| compound | symmetry | system | theory | remark | result | observed |
|---|---|---|---|---|---|---|
| Cd₂SSe | No. 6 | - | DFT (PBE) | - | m_e* 0.09 m0 | - |
| rocksalt LaTe | - | - | DFT (PBEsol) | without LO-TO splitting | highest phonon wavenumber at q = 0 (without LO–TO splitting) 157 cm^-1 | - |
| Se | No. 221 | initial space group: Pm-3m | DFT-LDA | - | average DOS within approximately ±0.2 eV of the Fermi level 0.468 states/eV per atom; average Fermi velocity 16.64 10⁵ m/s | - |
| TiWN₂ | No. 187 | - | DFT (PBEsol) | - | ρλ perpendicular to the c-axis 27.32 10⁻¹⁶ Ω m²; c-axis resistivity–mean free path product 73.86 10⁻¹⁶ Ω m² | - |
| spinel MgTi₂O₄ | - | - | DFT-LDA | - | magnetization M 0.00 μ_B/atom | - |
| YGa₂ | No. 191 | - | PET-OMat-S (machine-learned potential) | - | volume 21.1 A^3/atom | volume 21.05 Å³/atom (diffraction) |
| rhombohedral Ba₂BiSbO₆ | - | - | DFT (PBEsol) | - | a 6.069 Å; cell parameter along the c axis 14.62 Å; mass per unit volume 7.489 g/cm3; mean distance to the closest neighbouring atom 2.179 Å; distance from bismuth to the closest atom in its first coordination shell 2.312 Å; largest Bi–ligand distance in the first coordination shell 2.312 Å | a = 6.057, c = 14.781 Å (diffraction) |
| NbMo2N3 | P-6m2 | - | r2SCAN meta-GGA | - | volume 10.3 A^3/atom | - |
| CaPbF₄ | No. 166 | - | DFT (PBE) | - | m_e* 0.60 m0 | - |
| SnGe₄SiN₈ | No. 6 | uniaxial strain ε = -1.6% along [100] | MACE-MPA-0+D3(BJ) (machine-learned potential) | - | E(ε) − E(0) 1.277 meV atom⁻¹; longitudinal stress in uniaxial tension (+) or compression (−) -2.015 GPa | - |
| Ba₃ZrHf₂O₉ | No. 123 | - | DFT-LDA | - | enthalpy of formation -3.79 eV/atom | - |
| MgCd₂HgTe₄ | No. 6 | - | GLLB-SC | - | m_e* 0.09 m0 | - |
| Co₂AlCu | No. 187 | - | EAM (force field) | - | volume 12.3 A^3/atom | - |
| GeSiN₂O | No. 4 | (010) biaxial strain, ε = -1.5% | DFT (PBEsol) | - | a 5.292 Å; unit-cell parameter b 5.001 Å; cell parameter along the c axis 5.308 Å; mass per unit volume 3.832 g/cm3; mean distance to the closest neighbouring atom 1.694 Å; distance from silicon to the closest atom in its first coordination shell 1.632 Å | - |
| Li₂InAlTe₄ | No. 82 | - | r2SCAN meta-GGA | doubtful: it includes the strain energy of another functional's geometry | enthalpy of formation -0.83 eV/atom | - |
| normal spinel Mg2SnO4 | Fd-3m | - | rVV10 | - | calculated min. direct gap 2.028 eV | - |
| CuAlGaSe4 | I-4 | - | PET-MAD-S 1.6 (machine-learned potential) | - | volume 23.6 A^3/atom | - |
| Ta3Cr3Ga2 | Pmm2 | - | DFT (PBE) | - | average DOS within approximately ±0.2 eV of the Fermi level 0.880 states/eV per atom; near-E_F spin polarization -4.83 % | - |
| ScGaB₂N₄ | No. 111 | uniaxial strain ε = +0.8% along [110] | DFT (PBE) | - | hole effective mass (harmonic mean over directions) 1.247 m0 | - |
| MgCdPb₂O₄ | No. 107 | (001) biaxial strain, ε = +1.6% | r2SCAN+rVV10 | - | volume 17.8 A^3/atom | - |
| GaAlSb₂ | No. 8 | strained +6.75% in shear between [100] and [010] | vdW-DF-cx | doubtful: the gap is so narrow that the bands may be inverted | m_e* 0.03 m0 | - |
| HgCdC₂O₆ | No. 148 | (0001) biaxial strain, ε = +3% | DFT (PBE) | - | m_e* 0.55 m0 | - |
| CaBi₂SnO₆ | No. 148 | - | PBE+D3(BJ) | - | volume 15.3 A^3/atom | - |
| AgInS₂ | No. 156 | - | DFT (PBEsol) | - | volume 24.1 A^3/atom | AgInS2 (R-3m): volume 19.76 Å³/atom (diffraction) |